First-principles data

chalcopyrite GaAgS2 (space group I-42d, #122), uniaxial [001] strain of +1.5% by r2SCAN meta-GGA → lowest optical phonon frequency at Γ (imaginary shown as negative) 35.41 cm^-1, mean high-frequency relative permittivity 6.262, static refractive index n(0) averaged over directions 2.502; vs measured: unstrained GaAgS2 (chalcopyrite, I-42d): electronic permittivity 5.7, refractive index 2.4
TaAuZn4 (space group P6/mmm) by HSE06 hybrid DFT → density of states within about 0.2 eV of the Fermi energy 0.278 states/eV per atom
CaAuLi (space group Imm2) by DFT (PBEsol) → mean atomic volume 21 Å³/atom
IrAuCu2 (space group R3m) by DFT (PBEsol) → c13 142.3 GPa, c33 300.1 GPa, c44 55.74 GPa, Poisson's ratio (Hill) 0.350, polycrystalline longitudinal sound velocity 4.448 km/s, aggregate shear-wave velocity VS 2.135 km/s
tetragonal palladium cadmium arsenide Pd5CdAs (space group P4/mmm, #123), using the Pd5InAs cell parameters by vdW-DF-C09 → density of states within about 0.2 eV of the Fermi energy 0.336 states/eV per atom
monoclinic ordered LiGaSe0.5Te1.5 (space group C2, #5) by DFT (PBEsol) (remark: doubtful) → CBM effective mass 0.23 mₑ
tetragonal intermetallic RhPt5 (space group P4/mmm, #123) by vdW-DF3-opt2 → mean atomic volume 15 Å³/atom
CsY2TlS4 (space group P-6m2) by HLE16 → computed energy gap 2.8 eV
rhombohedral copper silicide Cu3Si2 (space group R-3m, #166) by WC → density of states within about 0.2 eV of the Fermi energy 0.267 states/eV per atom
rhombohedral ordered CdS0.6Se0.2Te0.2 (space group R3m, #160) by PET-OMat-S (machine-learned potential) → incompressibility 46 GPa
trigonal Sr3S2Se (space group P-3m1, #164) by DFT (PBEsol) → mean atomic volume 28 Å³/atom
rhombohedral NaGeAs (space group R3m, #160) by r2SCAN meta-GGA → CBM effective mass 0.26 mₑ
orthorhombic sodium lithium sulfide NaLi2S9 (space group Imm2, #44) by MACE-MPA-0 (machine-learned potential) (remark: doubtful: it relaxed to a cell whose proportions differ from the given one's by over 8%) → highest Γ-point phonon frequency of the simulation cell 478.6 cm^-1
CrSnO2 (space group P63/mmc) by PET-OMat-S (machine-learned potential) (remark: without LO-TO splitting) → ω_max(Γ) 576 cm^-1
cubic silver copper antimonide AgCuSb (space group F-43m, #216) by HSE06 hybrid DFT → computed energy gap 0.0 eV
triclinic intermetallic TaTiMo10 (space group P-1, #2) by r2SCAN meta-GGA → average distance from Ta to its 8 nearest neighbors 2.757 Å
tetragonal ordered PbS0.5Se0.25Te0.25 (space group I-4m2, #119), at 1.5 GPa by r2SCAN meta-GGA → mean atomic volume 29 Å³/atom
monoclinic ordered MnS0.75Te0.25 (space group Cm, #8) by rVV10 (remark: not the ground state) → density of states within about 0.2 eV of the Fermi energy 0.614 states/eV per atom, spin polarization around the Fermi energy -57.47 %, largest atomic spin magnetic moment 4.346 Bohr magnetons
tetragonal sodium aluminum sulfide NaAlS2 (space group I-42d, #122) by DD-PBE0 → computed energy gap 5.6 eV
rhombohedral Mn3HgS2Te2 (space group R3m, #160) by r2SCAN meta-GGA (remark: not the ground state) → largest atomic spin magnetic moment 4.535 Bohr magnetons
orthorhombic intermetallic TaMoIrPt (space group Pmmm, #47) by DFT (PBEsol) → Poisson's ratio (Hill) 0.268, polycrystalline longitudinal sound velocity 5.400 km/s, aggregate shear-wave velocity VS 3.039 km/s, Debye temperature from elastic wave velocities 406.7 K
PbZn4Te2Se3 (space group Cm) by DFT (PBEsol) → formation energy -0.5 eV atom⁻¹
orthorhombic tin telluride SnTe (space group Pnma, #62), (100) plane strained biaxially by -3%, remaining dimensions unchanged by rVV10 → density of states within about 0.2 eV of the Fermi energy 0.062 states/eV per atom, strain-induced change in total energy 16.15 meV atom⁻¹, average in-plane stress (tensile positive) -2.630 GPa
CuPtF6 (space group R-3) by DFT (PBEsol) → density of states within about 0.2 eV of the Fermi energy 0.683 states/eV per atom, spin polarization around the Fermi energy -99.87 %, largest atomic spin magnetic moment 0.660 Bohr magnetons
monoclinic Cu3AsTe2Se2 (space group C2, #5), uniaxial [001] strain of +1% by r2SCAN+SOC → computed energy gap 0.0 eV
Al4P3Sb (space group Amm2), +2% uniaxial strain along [100] by r2SCAN meta-GGA → mean atomic volume 23 Å³/atom
rhombohedral FeAlB2O6 (space group R-3, #148) by DFT-LDA (remark: not the ground state; doubtful) → CBM effective mass 6.11 mₑ
cubic intermetallic V2MoFe (space group Fm-3m, #225) by HSEsol → density of states within about 0.2 eV of the Fermi energy 0.234 states/eV per atom, VRH shear modulus G 134.3 GPa, Young's modulus (Voigt–Reuss–Hill average) 344.9 GPa, c11 531.8 GPa, c12 134.2 GPa, c44 102.7 GPa
rhombohedral calcium zinc oxide Ca2Zn5O7 (space group R3m, #160) by DFT (PBEsol) (remark: without LO-TO splitting) → ω_max(Γ) 621 cm^-1
FePt (space group P4/nmm) by RPA@PBEsol (remark: doubtful: it includes the strain energy of another functional's geometry) → formation energy -0.2 eV atom⁻¹; vs measured: FePt (P4/mmm): formation enthalpy -46 kJ/mol (high-temperature direct synthesis calorimetry)
monoclinic Bi3Ba6IBr2 (space group C2/m, #12), using the Sr6Bi3IBr2 cell parameters by r2SCAN meta-GGA → lowest optical phonon frequency at Γ (imaginary shown as negative) 42.70 cm^-1
BaSi2 (space group P4332), -2% biaxial strain in the (111) plane by HISS → computed energy gap 0.5 eV; vs measured: unstrained BaSi2 (phase not stated): band gap 1.3 eV (approximate value)